Simulation summary

Within DFT-PBEsol, CoPd5 (space group Cmmm) (spins parallel) is found to have a volume of 14 Å³/atom. Mn₃VNb₂ (space group P6₃/mmc) (magnetic moments in a 120° arrangement) was studied in DFT-PBEsol, where its volume equals 13 Å³/atom. Within EAM (force field), CoNi2Cu2 (space group P-3m1) is found to have a volume of 11 Å³/atom. SiC (space group P3m1) (-1% biaxial strain parallel to (112̄0)) was studied in DFT-PBEsol, where its volume equals 10 Å³/atom. In the lab, unstrained SiC (R3m) shows a volume of 10.35 Å³/atom (diffraction).